Calculated properties

According to WC, normal spinel magnesium aluminate has a computed smallest direct gap of 5.319 eV.

At the HSE06+D3 level, rhombohedral phosphorus [R3̄m] (+1.2% strain applied along the [0001] axis) shows a computed smallest direct gap of 4.135 eV, an energy relative to the unstrained cell of 0.064 meV/atom and a uniaxial stress, positive in tension of 0.100 GPa. In the lab, unstrained P (orthorhombic layered black phosphorus, Cmce) shows a band gap of 0.3 eV (electrical measurements).

At the GLLB-SC level, trigonal ordered Hg₀.₂₅Zn₀.₇₅S [P3m1] (+2% biaxial strain in (0001), no Poisson relaxation) shows a computed smallest direct gap of 1.821 eV.

At the DD-RSH-CAM level, Rb4TeSSe4 [Cm] shows a computed smallest direct gap of 2.339 eV.

According to HSE06+D3, carbon dioxide-III [Cmce] has a computed smallest direct gap of 8.759 eV and a hole mass (harmonic mean over directions) of 2.993 m_e.

At the LDA level, monoclinic C₄H₈N₂S₃ [P2₁] (at 3 GPa) shows a computed smallest direct gap of 1.384 eV.

At the DD-r2SCANH level, monoclinic C₅H₈NO₃PS [P2₁/c] shows a computed smallest direct gap of 5.426 eV.

According to HSE, trigonal sodium hexafluorotitanate [P3̄1m] has a computed smallest direct gap of 7.129 eV.

At the HSE06+D3(BJ) level, monoclinic C₅H₁₁NO₂ [P2₁/c] (at 6 GPa) shows a computed smallest direct gap of 7.456 eV.

According to rSCAN, Ba2LaTaO6 [R-3] (-0.75% uniaxial strain along [1-100]) has a computed smallest direct gap of 4.237 eV.

At the HSE06+D3 level, monoclinic Br1 Cl3 W1 [C2/m] shows a computed smallest direct gap of 1.385 eV.

At the HSE level, trigonal gallium tin oxide (GaSnO₃) [P3̄1m] (in the AlSnO₃ lattice) shows a computed smallest direct gap of 3.629 eV.

At the CAM-B3LYP level, trigonal As1 Br1 Po1 [P3m1] shows a computed smallest direct gap of 2.499 eV.

According to r2SCAN+D3(BJ), triclinic scandium thiophosphate [P1̄] has a computed smallest direct gap of 2.196 eV.

According to HSE, orthorhombic Cd3 Se1 Sn1 Te3 [Amm2] (strained +1.5% in shear between [100] and [010]) has a computed smallest direct gap of 1.437 eV, an energy relative to the unstrained cell of 0.239 meV/atom and a shear stress of 0.165 GPa.

According to DSH, monoclinic barium strontium bismuth oxide (BaSrBi₄O₁₂) [C2/m] (-0.8% (001) biaxial strain) has a computed smallest direct gap of 3.831 eV.